Computed values

formula & space group & observed & theory & result \\
\hline
K$_{2}$SeS$_{4}$ & P$\bar{1}$, no. 2 & - & HSE06+D3 & calculated band gap 2.03 eV \\
inverse spinel copper ferrite & Imma, no. 74 & CuFe2O4 (phase not stated): density 5.35 g/cm³ (X-ray density) & DFT-r2SCAN & density ρ 5.42 g/cm3; E$_{hull}$ (compound itself excluded from the hull) 28 meV/atom; cohesive energy (E$_{coh}$) 4.91 eV/atom \\
ReI$_{3}$ (rhenium triiodide) & P2$_{1}$/m, no. 11 & - & r2SCAN+rVV10 & shear modulus 8 GPa; Young modulus 21 GPa \\
Pd$_{11}$Ag$_{24}$Po & Cm, no. 8 & - & DFT-r2SCAN & formation energy -0.06 eV/atom \\
Ta$_{33}$Zn$_{7}$ (001) & P2$_{1}$/m, no. 11 & - & DFT-r2SCAN & work function Φ 3.73 eV \\
rhombohedral bismuth telluride & - & formation enthalpy -78.24 kJ/mol (298 K) & r2SCAN+rVV10 & formation energy -0.27 eV/atom \\
Ba3ScTi2O9 & Cmcm & - & r2SCAN+U & largest local moment 0.44 Bohr magnetons; magnetisation μ$_{0M}$ 0.00 T; energy by which FM order is favored over the best competing order -2 meV per magnetic atom \\
CrNb2SiO10 & P-4 & - & DFT-HSE06 & calculated band gap 2.06 eV \\
Na2BaO2 & P-3m1 & - & G₀W₀@r2SCAN & bandgap calculated with G0W0 5.01 eV \\
Hf2N2Te & P21/m & - & DFT-HSE06 & calculated minimum direct energy gap 2.32 eV \\
Hf$_{5}$O$_{2}$N$_{5}$ (001) & C2/m, no. 12 & - & DFT-r2SCAN & surface energy γ 1.62 J m-2 \\
CaY14HfON15 & Pmma & - & r2SCAN+rVV10 & bulk elastic modulus 174 GPa \\
TiZnAl$_{17}$As$_{19}$ (2$\bar{5}$3) & P1, no. 1 & - & DFT-r2SCAN & r2SCAN molecular adsorption energy of H$_{2}$ -0.41 eV \\
α-PbO2-type SnO2 & Pbcn & SnO2 (Pbcn): band gap 3.74 eV (film, optical transmission); SnO2 (tetragonal, hexagonal or orthorhombic): density 6.95 g/cm³ & DFT-HSE06 & calculated minimum direct energy gap 3.22 eV; density ρ 7.07 g/cm3; E$_{hull}$ (compound itself excluded from the hull) 19 meV/atom \\
Na$_{2}$SrBr$_{4}$ & Pbam, no. 55 & - & DFT-r2SCAN & cell volume per atom 31.5 Å³/atom \\
stannite-type Cu$_{2}$ZnSiTe$_{4}$ & - & - & DFT-r2SCAN & magnetization M 0.00 μB/atom \\